Calculations on a (001)-oriented surface of ThRu2SiP [P4/mmm, tetragonal] with RPBE yield an adsorption energy of N by RPBE of -0.88 eV.
Calculations on a (10-14)-oriented surface of AgBa2O2I [R-3m, rhombohedral] with r2SCAN+rVV10 yield an ionization potential of 4.48 eV.
Calculations on CoO2H [R-3m] with HSE06 yield a calculated band gap of 4.06 eV.
With r2SCAN+rVV10, we obtain for Cs2YbI4 (cesium ytterbium iodide) [I4/mmm, tetragonal] a formation energy of -1.77 eV per atom.
Calculations on α-quartz SiO2 [P3221] with HSE06 yield a calculated band gap of 7.87 eV. Experimentally, it has a band gap of 8.9 eV (α-quartz).
With rev-vdW-DF2, we obtain for 6R-tantalum(IV) sulfide [R3m, rhombohedral] a volume of 19.2 Å³ per atom. In the lab, TaS2 (Fmm2) shows a volume of 35.06 Å³/atom (diffraction).
Calculations on molybdenum dinitride [P-6m2, hexagonal] with r2SCAN+rVV10 yield a density of 7.30 g/cm³ and a cohesive energy of 5.68 eV/atom.
With r²SCAN, we obtain for BaHo2PdO5 (barium holmium palladium oxide) [P4/mbm, tetragonal] a formation energy of -3.00 eV per atom.
Calculations on α-thorium disilicide with PBE yield a net magnetic moment of 0.00 μB per atom.
With r2SCAN+rVV10, we obtain for SrCaO2 [R-3m] a density of 4.34 g/cm³, an energy above competing phases of 28 meV/atom and a cohesive energy of 5.60 eV/atom.
With r2SCAN-D4, we obtain for the SiH2BrI system a lattice energy of 49.4 kJ/mol, a molar volume of 72.6 cm³/mol and a density of 3.26 g/cm³.
Calculations on Cu with 0.12% Zr, 130 nm grains and Σ5(310) boundaries with PBE with saddles yield an activation energy of the metal in the covered boundary of 1.35 eV, a solute left in the grains of 0.032 at%, a segregation energy of -1.63 eV and a log10 of the lifetime in hours of 6.38.